## C15 Laves phase TaV2
r²SCAN results
D(E) averaged from about 0.2 eV below to about 0.2 eV above E_F: 1.596 states/eV per atom
G_VRH: 33.83 GPa
VRH Young's modulus: 96.26 GPa
single-crystal elastic constant C11: 267.1 GPa
single-crystal elastic constant C12: 178.1 GPa
single-crystal elastic constant C44: 28.12 GPa
experiment: shear modulus 47.8 GPa (10 K, resonant ultrasound spectroscopy); TaV2 (alloy, Im-3m): Young's modulus 143.8 GPa (295 K, resonant ultrasound spectroscopy)